NbTaAl2O8 [Imm2, orthorhombic] | HSE | cell volume per atom: 10.3 Å^3/atom
AgYSe2 [P3m1, trigonal] | GGA-PBEsol | hole effective mass (harmonic mean over directions): 0.396 m_e | G_VRH: 15.53 GPa | Hill-averaged Young's modulus: 43.05 GPa | single-crystal elastic constant C11: 96.60 GPa | single-crystal elastic constant C12: 48.44 GPa
Cu8SeO3 [F-43m, cubic] | r²SCAN (remark: doubtful: the cell and its end members may not have kept one structure) | enthalpy of mixing ΔH_mix from the Pn-3m end members Cu2O and Cu2Se: 103.0 meV/atom
Al2CuTi [P4mm, tetragonal] | GGA-PBEsol | cell volume per atom: 14.6 Å^3/atom
Na2KP [Fm-3m, cubic] | PET-OMat-S (machine-learned potential) | softest optical mode frequency at q = 0 (negative if unstable): 113.3 1/cm
AlAg2 [C2/m, monoclinic] | EAM (force field) | softest optical mode frequency at q = 0 (negative if unstable): 62.46 1/cm
TlRb2NaF6 [R-3, rhombohedral], -2.25% equibiaxial strain in (0001) | HSE | calculated min. direct gap: 5.728 eV
Ba3MgTa2O9 [P-3m1] | PET-MAD-S 1.6+D3(BJ) (machine-learned potential) | cell volume per atom: 13.6 Å^3/atom; vs observed: volume 13.65 Å³/atom (diffraction)